First-principles data

According to DFT-HSE06, MnIr$_{2}$Co intermetallic (#123) has a maximum site-projected spin moment of 3.857 μB.

According to DFT-PBEsol, a sheet of MnPt3O8 has a maximum site-projected spin moment of 2.613 μB.

At the revTPSS level, Cs6Cd6SCl11Br6 (C2/m) shows a maximum site-projected spin moment of 0.495 μB.

According to HISS, paramontroseite VO$_{2}$ has a maximum site-projected spin moment of 0.870 μB.

At the SCAN+rVV10 level, scheelite-type NdAsO$_{4}$ shows a maximum site-projected spin moment of 2.605 μB.

According to HSEsol, the (010) face of manganese cobalt germanide (MnCoGe) (#62) (5.6 Å thick film) has a maximum site-projected spin moment of 4.167 μB.

According to LDA+U, the (110) face of potassium plutonium chloride (K$_{2}$PuCl$_{6}$) (#12) (5.9 Å thick film) has a maximum site-projected spin moment of 4.003 μB.

According to TASK, the (11$\bar{2}$0) face of cesium praseodymium sulfide (CsPrS$_{2}$) (#166) (4.2 Å thick film) has a maximum site-projected spin moment of 1.893 μB.

According to r2SCAN+D4, CuZnF5 (C2/c) (remark: not the ground state) has a maximum site-projected spin moment of 1.243 μB.

According to WC, bismuth copper oxide (Bi$_{2}$CuO$_{4}$) (#130) (remark: not the ground state; doubtful: the moment doesn't fit the electron count, so bands are partly filled on this k-mesh) has a maximum site-projected spin moment of 0.499 μB. In the lab, it shows an ordered moment of 0.63 μB (for Cu, very low temperature).

According to DFT-HSE06, the (11-20) surface of BaFeO6I (P312) (7.9 Å film) (remark: not the ground state) has a maximum site-projected spin moment of 3.020 μB.

At the r2SCAN+rVV10 level, a two-dimensional crystal of manganese sulfide (MnS$_{2}$) (#166) (2-layer slab) shows a maximum site-projected spin moment of 3.104 μB and a m$_{L}$ (most magnetic element) of 0.003 μB.

According to LDA+U, beta-Co$_{2}$P$_{2}$O$_{7}$ (110) (15.0 Å thick film) has a maximum site-projected spin moment of 2.656 μB.

At the DFT-PBEsol level, monoclinic WNiO$_{4}$ (110) (7.1 Å thick film) (remark: not the ground state) shows a maximum site-projected spin moment of 1.520 μB.

According to MGGAC, lithium silver manganese chloride (Li$_{2}$AgMnCl$_{6}$) (#1) has a maximum site-projected spin moment of 3.994 μB.

At the DFT-PBEsol level, the (010) surface of SrMn2F6 (C2/m) (4.1 Å film) (remark: not the ground state) shows a maximum site-projected spin moment of 4.122 μB.

At the DFT-PBEsol level, CoAs$_{2}$O$_{6}$ (#162) (remark: not the ground state) shows a maximum site-projected spin moment of 2.591 μB. In the lab, it shows an ordered moment of 2.66 μB (for Co, low-temperature neutron powder diffraction).

According to DFT-r2SCAN, the (001) face of thallium manganese chloride (TlMnCl$_{3}$) (#62) (7.2 Å thick film) has a maximum site-projected spin moment of 4.524 μB.

According to DFT-HSE06, TmNaS$_{2}$O$_{8}$ (010) (#11) (10.3 Å thick film) has a maximum site-projected spin moment of 1.977 μB.

At the DFT-PBEsol level, the (100) face of hafnium vanadium oxide (HfVO$_{4}$) (#12) (12.1 Å thick film) shows a maximum site-projected spin moment of 0.747 μB.

According to DFT-PBEsol, OsBaTeO$_{6}$ (#149) has a maximum site-projected spin moment of 1.515 μB.

According to SCAN0, copper tantalum vanadium oxide (CuTaVO$_{6}$) (#1) (remark: not the ground state) has a maximum site-projected spin moment of 0.798 μB.

At the LDA+U level, CsMnCrF6 (P312) shows a maximum site-projected spin moment of 4.545 μB.

At the DFT (LDA) level, a neutral O vacancy (Vac$_{O}$) in a sheet of VOF$_{3}$ (simulation box of 40 atoms) (remark: doubtful: differences from other cells or methods may come from unequal k-meshes, smearings or other settings) shows a maximum site-projected spin moment of 1.805 μB.